We ran DFT-r2SCAN on H3Li3Pd (P4/mmm) and found that its cell volume per atom is 9 Å³ per atom.
We ran r2SCAN+rVV10 on PRaSbZn (P4/nmm) and found that its cell volume per atom is 27 Å³ per atom.
When Hg3ZnSCl6 (R3) is calculated with DFT-r2SCAN, the cell volume per atom is 29 Å³ per atom.
We ran DFT-r2SCAN on CaPb2Sn (P4/mmm) and found that its cell volume per atom is 29 Å³ per atom.
When ThY (R-3m) is calculated with DFT-r2SCAN, the cell volume per atom is 32 Å³ per atom.
When LiMg2SbTe (P3m1) is calculated with r2SCAN+rVV10, the cell volume per atom is 25 Å³ per atom.
We ran r2SCAN+rVV10 on As4ClKO6 (P6/mmm) and found that its cell volume per atom is 17 Å³ per atom. In the lab, As4ClKO6 (P6/mmm) shows a volume of 17.68 Å³/atom (diffraction).
We ran r2SCAN+rVV10 on CuHfTi (I4mm) and found that its cell volume per atom is 17 Å³ per atom.
We ran DFT-r2SCAN on DyPt3Be2 (P6/mmm) and found that its cell volume per atom is 15 Å³ per atom.
When CaCl4Hg (P21/c) is calculated with r2SCAN+rVV10, the cell volume per atom is 27 Å³ per atom.
When Cl5Cs2ISn (I4mm) is calculated with r2SCAN+rVV10, the cell volume per atom is 33 Å³ per atom.
We ran DFT-PBEsol on RuTeTi (F-43m) and found that its cell volume per atom is 19 Å³ per atom.